At the PBEsol level, tetragonal ordered Pt3Ge0.5Si0.5 [P4/mmm] (external pressure of 1.5 GPa) shows a density of states within about 0.2 eV of the Fermi level of 0.364 states/eV per atom. At the LDA level, monoclinic TiZr2HfO8 [Cm] (remark: doubtful: it includes the strain energy of another functional's geometry) shows a formation energy of -3.7 eV/atom. According to PBE, tetragonal Zn3SnTe4 [P4/mmm] (external pressure of 2 GPa) has a density of states within about 0.2 eV of the Fermi level of 0.309 states/eV per atom. At the PBE level, trigonal ZnMg5O6 [P31m] shows a mean electron effective mass of 0.33 m_e. According to rev-vdW-DF2, tetragonal AlRuLa2O6 [P4/mmm] (external pressure of 9 GPa) has a computed band gap of 0.0 eV. At the r2SCAN level, ZrVSi [P4/nmm] (+3% shear strain between [001] and [100]) shows a computed band gap of 0.0 eV. At the PBE+U level, LiNiZrO4 [Pmc21] shows a lattice constant a of 3.198 Å, a lattice constant b of 5.071 Å and a lattice constant c of 9.305 Å. According to LDA, an ultrathin sheet of ordered InTe0.5Se0.5 has a formation energy of -0.4 eV/atom. At the PBE level, tetragonal GeScSbS4 [I-4m2] shows a formation energy of -0.7 eV/atom. According to PBEsol, Zn4SSe2Te [Pmm2] (+1% uniaxial strain along [100]) has a hole mass (harmonic mean over directions) of 0.234 m_e, an energy relative to the unstrained cell of 0.498 meV/atom and a uniaxial stress, positive in tension of 0.811 GPa. According to PBE+D3(BJ), 2H-SnS2 (+1.2% isotropic strain within the (0001) plane) (remark: without LO-TO splitting) has a highest zone-center phonon frequency of 326 cm-1. In the lab, unstrained SnS2 (P-3m1) shows a highest zone-centre phonon of 339 cm⁻¹ (single crystal, room-temperature far-infrared reflectivity). According to r²SCAN+D3(BJ), monoclinic PtWTe4 [Cm] (external pressure of 3 GPa) has a computed band gap of 0.0 eV.